First-principles data

[r2SCAN+rVV10] Ir: bulk modulus B = 388 GPa; vs experiment: bulk modulus = 355 GPa
[PBE] GeSi3O8 (space group Cmmm): calculated lowest direct band-gap energy E_dir = 3.903 eV